Calculated properties

Q: What does r²SCAN+rVV10 give for cubic perovskite SrVO<sub>3</sub>?
A: The rigidity modulus is 118 GPa and the elastic modulus is 296 GPa.
In the lab, it shows a shear modulus of 90 GPa and a Young's modulus of 224 GPa.

Q: What does r²SCAN give for TbY3Al8 in R3m?
A: The rigidity modulus is 68 GPa and the elastic modulus is 162 GPa.

Task: estimate the r²SCAN result for CaSi<sub>2</sub>B<sub>2</sub>O<sub>8</sub> in #62.
Answer: rigidity modulus 69 GPa and elastic modulus 171 GPa
Measurements on CaSi2B2O8 (Pnma) find a shear modulus of 64.2 GPa (danburite, single crystal, 298 K, isotropic average).

Q: What does r²SCAN+U give for MoTeO<sub>6</sub> in #2?
A: The rigidity modulus is 86 GPa and the elastic modulus is 189 GPa.